Crystal	Space group	Case	Functional	Remark	Result	experiment
monoclinic Ba$_{2}$La$_{2}$O$_{5}$	P2$_{1}$/c	-	PBE0	doubtful: the step to a band edge, which was taken from another method's bands, may not hold here	computed lowest direct bandgap 6.065 eV	-
SrMgBi4O8	Cm	-	HSE06+D3	-	computed lowest direct bandgap 3.062 eV	-
trigonal ZrHfSnSe$_{6}$	P3m1	-	PBEsol0	-	computed lowest direct bandgap 2.347 eV	-
monoclinic C$_{6}$Cl$_{2}$N$_{2}$S$_{4}$	P2$_{1}$/c	at 6 GPa	HSE06+D3(BJ)	-	computed lowest direct bandgap 1.126 eV	-
orthorhombic CdZnSSe	Pmm2	-	PBE0	-	computed lowest direct bandgap 2.684 eV	Cd0.5Zn0.5S0.5Se0.5 (wurtzite, P63mc): band gap 2.45 eV (film, 300 K, optical transmission)
trigonal UBi$_{2}$O$_{6}$	P$\bar{3}$m1	-	HSE	-	computed lowest direct bandgap 3.141 eV	-
TiPtS4	P2/m	at 1.5 GPa	HSE	-	computed lowest direct bandgap 1.129 eV	-
trigonal Hf$_{2}$Zr$_{2}$SSe$_{7}$	P3m1	-1.5% biaxial strain in the (0001) plane	PBEsol0	-	computed lowest direct bandgap 2.468 eV	-
Li2MgCdN2	R3m	-	HSE	-	computed lowest direct bandgap 1.484 eV; harmonic average of the effective mass of holes over crystal directions 0.564 m0	-
andalusite (Al$_{2}$SiO$_{5}$)	-	at 4 GPa	evGW@r2SCAN	-	computed lowest direct bandgap 8.593 eV; median energy of optical excitations 17.27 eV	Al2SiO5 (andalusite, Pnnm) at ambient pressure: band gap 9.2 eV (300 K, normal-incidence specular reflectance)
tetragonal TaNbS$_{5}$	P4/nmm	-	r²SCAN	doubtful: it relaxed to a cell whose proportions differ from the given one's by over 8%	computed lowest direct bandgap 0.193 eV	-
Zn4S2SeTe	Pm	-0.8% biaxial strain in the (001) plane	HISS	-	computed lowest direct bandgap 2.020 eV	-
orthorhombic Ba$_{2}$ZnO$_{3}$	Immm	+2% uniaxial strain along [100]	DSH	-	computed lowest direct bandgap 3.159 eV	-
ordered CdS0.2Se0.2Te0.6	R3m	+3% isotropic strain within the (0001) plane	HSE	-	computed lowest direct bandgap 1.093 eV; energy relative to the unstrained structure 12.50 meV/atom; average in-plane stress (tensile positive) 2.179 GPa	-
tetragonal MgCdSe$_{2}$	P$\bar{4}$m2	-	DD-RSH-CAM	-	computed lowest direct bandgap 3.050 eV	-
tetragonal Ag$_{2}$MgSiO$_{4}$	I$\bar{4}$	on the lattice of Ag2CdSiO4	HSE	-	computed lowest direct bandgap 2.829 eV	-